Simulation summary

[r2SCAN] CsClF2 in R-3m: ΔE_f = -1.84 eV atom⁻¹
[r2SCAN+D3(BJ)] PtTe2 in Pa-3: ΔE_f = -0.28 eV atom⁻¹; vs experimental value: PtTe2 (P-3m1): formation enthalpy -81 kJ/mol, or -0.28 eV/atom (powder, 298.15 K, calorimetry)
[r2SCAN] Ti4Co2LiIn4 in P2/m: ΔE_f = -0.27 eV atom⁻¹
[MS-PBEl] Rb2CuBr7 in I4/mmm (remark: doubtful: it includes the strain energy of another functional's geometry): ΔE_f = -0.84 eV atom⁻¹
[PBEsol] Ca2MgGeN in P4/mmm: ΔE_f = -0.73 eV atom⁻¹
[MACE-MPA-0 (machine-learned potential)] HfZrSiO6 in I4mm: ΔE_f = -2.84 eV atom⁻¹
[PET-OMat-S (machine-learned potential)] Ca2Sb3AsP2 in P1: ΔE_f = -0.39 eV atom⁻¹
[r2SCAN] TaRu2RhAl2 in P4mm: ΔE_f = -0.78 eV atom⁻¹
[r2SCAN] ordered Sn0.5Ge0.5C2 in P3m1: ΔE_f = 1.20 eV atom⁻¹
[PBEsol] Ga2AlN2As in P3m1: ΔE_f = -0.40 eV atom⁻¹
[r2SCAN] Ti3MoSi4 in Pmmm: ΔE_f = -0.42 eV atom⁻¹
[LAK] YAgSSe in P21 (remark: doubtful: it includes the strain energy of another functional's geometry): ΔE_f = -1.49 eV atom⁻¹
[LDA] NiOBr in Pmmn (remark: doubtful: it includes the strain energy of another functional's geometry): ΔE_f = -0.84 eV atom⁻¹
[vdW-DF3-opt2] Zr8In4GaSn3 in I4/mmm (remark: doubtful: it includes the strain energy of another functional's geometry): ΔE_f = -0.41 eV atom⁻¹
[RPA@r2SCAN] Li8Ge in I4/mmm: ΔE_f = -0.13 eV atom⁻¹
[PET-OMAD-S (machine-learned potential)] PbCd4S3Se2 in I4mm: ΔE_f = -0.47 eV atom⁻¹